DFT results

tantalum(IV) telluride, ultrathin sheet
functional: DFT (r2SCAN)
work function: 5.03 eV

Pd$_4$GeSi$_3$ (Pm)
functional: DFT (LDA)
electronic density of states near the Fermi level (within about 0.2 eV): 0.292 states/eV per atom

ScAg2Mg (Fm-3m)
functional: DFT-PBE
electronic density of states near the Fermi level (within about 0.2 eV): 0.731 states/eV per atom
⟨v$_F$⟩: 4.885 10⁵ m/s
directionally averaged bare plasma frequency: 5.190 eV
(ρλ)_avg over directions: 10.52 10⁻¹⁶ Ω m²

natisite-type lithium titanosilicate, (001) plane strained biaxially by +1.5%, remaining dimensions unchanged
functional: DFT-PBE
electron effective mass: 2.32 m₀

Ba$_2$InSbSe$_5$ (Cmc2$_1$)
functional: DFT-PBEsol
unit cell dimension a: 4.283 Å
cell length b: 18.90 Å
lattice parameter c: 13.00 Å
mass per unit volume: 5.718 g/cm3
avg. NN distance r$_{NN}$: 2.774 Å
experiment: a = 4.305, b = 18.968, c = 13.034 Å (153 K, diffraction, on the paper's own axes); Ba2InSbSe5 (orthorhombic): density = 5.65 g/cm³ (153 K, calculated from X-ray cell)

inverse perovskite Sc$_3$InN
functional: DFT-PBEsol
remark: without LO-TO splitting
highest phonon wavenumber at q = 0 (without LO–TO splitting): 490 cm^-1

rock-salt barium monoselenide (Fm$\bar{3}$m)
functional: DFT (r2SCAN)
calculated direct band gap: 2.564 eV
experiment: smallest direct gap = 3.66 eV (NaCl structure, 2 K, at X)

PtAu (Imma)
functional: DFT-PBEsol
mass per unit volume: 20.31 g/cm3
avg. NN distance r$_{NN}$: 2.824 Å
unit cell dimension a: 5.662 Å
cell length b: 7.932 Å
lattice parameter c: 5.709 Å

TiNbGeSi$_3$ (C2), -1% uniaxial strain parallel to [100]
functional: DFT-PBE
remark: doubtful: it includes the strain energy of another functional's geometry
strain energy: 4.618 meV/atom

cubic CsPbBr3 (Pm-3m)
functional: DFT-PBEsol
volume: 40.7 A^3/atom
experiment: volume = 40.45 Å³/atom (diffraction)

RuCo$_2$Si$_6$ (P$\bar{3}$m1), (11$\bar{2}$0) plane strained biaxially by +2%, remaining dimensions unchanged
functional: DFT-PBEsol
avg. NN distance r$_{NN}$: 2.319 Å
min. Ru–1NN distance: 2.457 Å
maximum first-shell bond length around ruthenium: 2.560 Å

W$_2$Mo$_2$S$_7$Se (Pm), -1.6% (001) biaxial strain
functional: PET-OMAD-S+D3(BJ) (machine-learned potential)
volume: 16.3 A^3/atom

SrSc2ZrO6 (P21/c)
functional: DFT-PBEsol
hole effective mass m$_h$* harmonically averaged over directions: 2.445 m₀

TlIn$_2$P$_3$ (P3m1)
functional: PBE+D3(BJ)
ΔE$_f$: -0.04 eV/atom

LaBiGa$_2$O$_6$ (P$\bar{3}$m1)
functional: DFT-PBE
remark: without LO-TO splitting
highest phonon wavenumber at q = 0 (without LO–TO splitting): 691 cm^-1

Sr$_2$HfZrO$_6$ (P4/mcc)
functional: DFT-PBE
remark: doubtful
hole effective mass m$_h$* harmonically averaged over directions: 2.503 m₀

V$_3$Re$_7$ (P3m1)
functional: MACE-MPA-0 (machine-learned potential)
remark: without LO-TO splitting
highest phonon wavenumber at q = 0 (without LO–TO splitting): 198 cm^-1

Hf$_3$Nb$_3$CrN$_7$ (Cm)
functional: DFT (LDA)
unit cell dimension a: 10.24 Å
cell length b: 3.116 Å
lattice parameter c: 9.256 Å
mass per unit volume: 10.89 g/cm3
avg. NN distance r$_{NN}$: 2.111 Å
conventional-cell β: 94.96 deg

L12 Fe$_3$Ga (Pm$\bar{3}$m)
functional: DFT-PBE
magnetization M: 1.75 μB/atom

Sn3STe2 (P-3m1), +1% uniaxial strain along [0001]
functional: DFT-PBE
strain energy: 0.392 meV/atom
uniaxial stress σ (positive in tension): 0.441 GPa

HgZn$_7$SeTe$_7$ (Pm), -2% uniaxial strain parallel to [001]
functional: DFT-PBE
volume: 29.3 A^3/atom

hafnium(IV) silicate (F$\bar{4}$3m), +2% (001) biaxial strain
functional: SevenNet-l3i5 (machine-learned potential)
remark: without LO-TO splitting
highest phonon wavenumber at q = 0 (without LO–TO splitting): 1037 cm^-1
experiment: unstrained HfSiO4 (I41/amd): highest zone-centre phonon = 1018 cm⁻¹ (Raman spectroscopy)

Zr$_2$AlN MAX phase
functional: RPBE
electronic density of states near the Fermi level (within about 0.2 eV): 0.376 states/eV per atom

rock-salt titanium(III) nitride (Fm$\bar{3}$m)
functional: PET-MAD-S 1.6 (machine-learned potential)
longitudinal wave velocity of the polycrystalline aggregate: 9.208 km/s
transverse acoustic velocity v$_T$ in polycrystalline form: 5.334 km/s
Θ$_D$ (elastic): 831.2 K
experiment: longitudinal speed of sound = 9.4 km/s (Brillouin scattering), transverse speed of sound = 5.72 km/s (Brillouin scattering), Debye temperature = 650 K

Mn3PtAu2Sb3 (P3m1)
functional: DFT (r2SCAN)
magnetization M: 1.56 μB/atom

fcc cobalt metal
functional: SevenNet-0 (machine-learned potential)
Voigt–Reuss–Hill shear modulus: 56.41 GPa
Hill-averaged Young's modulus: 146.7 GPa
C$_{11}$: 168.6 GPa
C$_{12}$: 99.55 GPa
C$_{44}$: 78.39 GPa
Hill-averaged Poisson ratio: 0.300
experiment: Young's modulus = 199.7 GPa (β (fcc), 298 K), C11 = 225 GPa (298 K), C12 = 160 GPa (298 K), C44 = 92 GPa (298 K), Poisson's ratio = 0.337 (β (fcc), 298 K); Co (ε, hcp, P63/mmc): shear modulus = 77.3 GPa

Ag2TaNbO6 (R3)
functional: DFT-PBEsol
ΔE$_f$: -1.99 eV/atom

Co$_6$ZrVGe$_5$ (P$\bar{6}$m2)
functional: PET-OMat-S (machine-learned potential)
lowest zone-center optical phonon frequency (negative if imaginary): -86.97 cm^-1

LiAlTi2O6 (Pmm2), on the lattice of LiAlZr2O6
functional: DFT-PBEsol
remark: doubtful: the cells may differ in a second way, such as a distortion that only some of them made, so their differences needn't come from the stated change
electron effective mass: 2.26 m₀

Pd$_3$Ni$_3$Mn$_2$N$_2$ (P4mm), -0.8% uniaxial strain parallel to [001]
functional: DFT-PBE
magnetization M: 1.01 μB/atom

ZrTaNb$_4$N$_6$ (C2/m)
functional: DFT (r2SCAN)
volume: 11.0 A^3/atom

GeC (P63/mmc)
functional: LAK
remark: doubtful: it includes the strain energy of another functional's geometry
ΔE$_f$: 1.51 eV/atom